Calculated properties

1. KRhGa2 (space group P4/nmm): r2SCAN+rVV10 bulk modulus 20 GPa
2. cubic TiNi₁₂Zn₃ (space group Im3̄m): r2SCAN bulk modulus 198 GPa
3. TiO2 (space group C2/m): r2SCAN bulk modulus 193 GPa; vs experimental value: TiO2 (phase not stated): bulk modulus = 214 GPa
4. orthorhombic Cu₂MgSiSe₃S (space group Pmn2₁): r2SCAN+rVV10 bulk modulus 71 GPa
5. triclinic Hf₉N₁₀ (space group P1̄): r2SCAN bulk modulus 257 GPa
6. trigonal NiCuAl₃ (space group P3m1): r2SCAN bulk modulus 132 GPa
7. 2H-niobium disulfide (space group P6₃/mmc): r2SCAN bulk modulus 38 GPa; vs experimental value: NbS2 (3-layer polytype, R3m): bulk modulus = 57 GPa (powder X-ray diffraction in a diamond anvil cell to 14 GPa)
8. TbPt3H (space group R3m): r2SCAN bulk modulus 181 GPa
9. tetragonal Ba₃VO₅ (space group P4/mmm): r2SCAN bulk modulus 97 GPa
10. hexagonal SrMoN₂ (space group P6₃/mmc): r2SCAN bulk modulus 213 GPa
11. trigonal BaAc₂SbTe₂ (space group P3̄m1): r2SCAN+rVV10 bulk modulus 46 GPa
12. RuAsP (space group P212121): r2SCAN bulk modulus 180 GPa
13. AcNb3O9 (space group Pna21): r2SCAN bulk modulus 167 GPa
14. orthorhombic CaCuMnO₄ (space group Pmc2₁): r2SCAN+U bulk modulus 165 GPa
15. tetragonal Pt₂AuAl (space group P4/mmm): r2SCAN bulk modulus 199 GPa
16. trigonal MnHf₃Se₇ (space group P3̄): r2SCAN+rVV10 bulk modulus 44 GPa
17. tetragonal ScAl₂Ge (space group I4/mmm): r2SCAN bulk modulus 93 GPa
18. orthorhombic Rh₃In₅AlTe (space group Fmm2): PBEsol bulk modulus 110 GPa
19. triclinic Mo₂ReAsTe₃ (space group P1̄): r2SCAN bulk modulus 36 GPa
20. Nd2Ni2In (space group Cmmm): r2SCAN bulk modulus 74 GPa
21. orthorhombic Cr₄C₃ (space group Cmmm): r2SCAN bulk modulus 196 GPa
22. orthorhombic Ba₃AlAs₃ (space group Cmce): r2SCAN+rVV10 bulk modulus 42 GPa
23. orthorhombic Ca₂ZnTiO₅ (space group Pnma): r2SCAN+rVV10 bulk modulus 149 GPa
24. monoclinic cuprous oxide (space group C2/m): r2SCAN+U+rVV10 bulk modulus 64 GPa; vs experimental value: Cu2O (cuprite, Pn-3m): bulk modulus = 110 GPa (300 K, adiabatic)
25. monoclinic SmTiO₂N (space group P2₁): r2SCAN bulk modulus 199 GPa
26. monoclinic Cs₃BaSrBiO₆ (space group C2): r2SCAN bulk modulus 60 GPa
27. monoclinic AgMgGaSe₃ (space group Cm): r2SCAN+rVV10 bulk modulus 56 GPa
28. orthorhombic Ba₅IrPtIn (space group Ima2): r2SCAN bulk modulus 28 GPa
29. Zn2Sn2SbP3 (space group C2): r2SCAN+rVV10 bulk modulus 68 GPa
30. tetragonal Ca₂Y₄O₄TeF₆ (space group I4/mmm): r2SCAN bulk modulus 101 GPa
31. tetragonal NbSiP (space group P4/nmm): r2SCAN bulk modulus 174 GPa
32. DyRuSi2 (space group Pbcm): r2SCAN bulk modulus 143 GPa